| Crystal | Space group | Method | Remark | Result | expt. |
|---|---|---|---|---|---|
| AgCO2 (silver oxalate) | P21/c | the study of doping limits (r2SCAN, against HSE06's band edges) | - | upper limit of the Fermi level under n-type doping, measured down from the CBM 1.73 eV | - |
| Ag4BeGe2S7 | Cc | HSE06 | - | calculated lowest direct bandgap 2.12 eV; calculated electronic band gap E_g with SOC included 2.02 eV; mass density 4.56 g cm⁻³; energy above the lowest-energy combination of other phases 22 meV per atom | - |
| Sr3Sc4O9 | R3 | r2SCANh | - | calculated band gap 4.89 eV | - |
| (101)-oriented AgCd2AlS4 surface | I-42m | r2SCAN+rVV10 | - | surface energy γ 0.63 J m⁻² | - |
| Li24Nb7PO32 | R3m | HSE06 | - | calculated electronic band gap E_g with SOC included 5.41 eV; mass density 3.90 g cm⁻³; energy above the lowest-energy combination of other phases 50 meV per atom | - |
| (100)-oriented Cs2Pb2Te3 surface | I213 | r2SCAN+rVV10 | - | surface energy γ 0.21 J m⁻² | - |
| Li3InO3 | P-31c | r2SCAN | - | average volume per atom 10.0 Å³ per atom | Li3InO3 (P-3c1): volume 9.91 Å³/atom (diffraction) |
| Sr2SnS4 | Ama2 | r2SCAN | - | splitting between the lowest and next conduction bands at the conduction band minimum 0.46 eV; minimum VB1–VB2 splitting over states near the VBM 0.00 eV; minimum eigenvalue of the hole effective-mass tensor 1.59 m0; largest principal effective mass of holes 2.96 m0; magnitude of the exchange splitting of the valence band edge 0.00 eV; energy separation to the next band at the valence band maximum 0.13 eV | - |
| Hf5C4O | I4/m | r2SCAN | - | net spin moment 0.00 μB per atom | - |
| (11-20)-oriented Sc2BiSe surface | R-3m | r2SCAN | on (11−20), with the saddle 0.45 eV below the gas | r2SCAN NH3(g) dissociative chemisorption barrier 0.00 eV | - |
| Bi4GeSe4 | P-3m1 | r2SCAN+rVV10 | - | net spin moment 0.00 μB per atom | - |
| Ba2La3Si3O12F | P63/m | an estimate of Ce³⁺'s light (r2SCAN+U ΔSCF and a learned potential's force constants, scaled to measurement) | - | predicted energy of the 5d–4f luminescence of Ce³⁺ 3.57 eV | - |